Simulation summary

Mg2Pd2Sc (space group C2/m, no. 12)
functional: DFT (LDA)
volume per atom: 17 Å3/atom

Be3S2Se2Zn (space group R3m, no. 160), (0001) in-plane biaxial strain of -3%
functional: TM
volume per atom: 16 Å3/atom

Fe6Pb5Sn (space group Imm2, no. 44)
functional: DFT (PBEsol)
volume per atom: 19 Å3/atom

pyrite-type GeN2 (space group Pa-3), +1.5% biaxial strain in the (001) plane
functional: DFT (r2SCAN)
volume per atom: 9 Å3/atom

C6MoSi4Ti (space group Pmm2, no. 25)
functional: hybrid DFT (HSE06)
volume per atom: 11 Å3/atom

ordered NbAs0.25P0.75 (space group Pmm2, no. 25)
functional: DFT (PBEsol)
volume per atom: 16 Å3/atom

AsBiSe3 (space group R3m, no. 160), under 2 GPa
functional: r2SCAN+D3(BJ)
volume per atom: 25 Å3/atom

LiScSn2O6 (space group R3)
functional: DFT (PBEsol)
volume per atom: 11 Å3/atom

La2P2PdPt (space group P-6m2, no. 187), (0001) in-plane biaxial strain of -2%
functional: DFT (r2SCAN)
volume per atom: 21 Å3/atom

GeH3Na (space group R3m, no. 160)
functional: DFT (r2SCAN)
volume per atom: 16 Å3/atom

ordered Al0.5Ga1.5NP (space group P3m1, no. 156)
functional: MACE-MPA-0 (machine-learned potential)
volume per atom: 16 Å3/atom

KS2Sb (space group P-3m1, no. 164)
functional: DFT (LDA)
volume per atom: 25 Å3/atom

monoclinic HfO2
functional: DFT (r2SCAN)
volume per atom: 12 Å3/atom
experiment: volume 11.53 Å³/atom (diffraction)

Cd2MgSeTe2 (space group Cm, no. 8), under 8 GPa
functional: DFT (PBEsol)
volume per atom: 28 Å3/atom

BiS3Sc (space group R3c, no. 161), uniaxial strain ε = +1.6% along [1-100]
functional: PET-OMAD-S (machine-learned potential)
volume per atom: 23 Å3/atom

Co6In2Sc3Zn (space group C2/m, no. 12)
functional: BEEF-vdW
volume per atom: 15 Å3/atom

CsRbS (space group R-3m, no. 166)
functional: PET-OMAD-S (machine-learned potential)
volume per atom: 40 Å3/atom

CsIrTe2 (space group R-3m, no. 166)
functional: DFT (r2SCAN)
volume per atom: 31 Å3/atom

ordered YClI1.5Br0.5 (space group P1, no. 1)
functional: rVV10
volume per atom: 38 Å3/atom

ordered AgBa0.5Sr0.5Sb (space group P-4m2, no. 115)
functional: DFT (LDA)
volume per atom: 31 Å3/atom

AgAsCa2 (space group Fm-3m, no. 225)
functional: DFT (r2SCAN)
volume per atom: 24 Å3/atom

Hg3Mg3Se5Te (space group P3m1, no. 156)
functional: DFT (PBEsol)
volume per atom: 28 Å3/atom

CrRu2Sn (space group R-3m, no. 166)
functional: DFT (PBEsol)
volume per atom: 15 Å3/atom

Mn2Ta (space group I4/mmm, no. 139)
functional: hybrid DFT (HSE06)
volume per atom: 13 Å3/atom
experiment: Mn2Ta (P63/mmc): volume 13.26 Å³/atom (diffraction)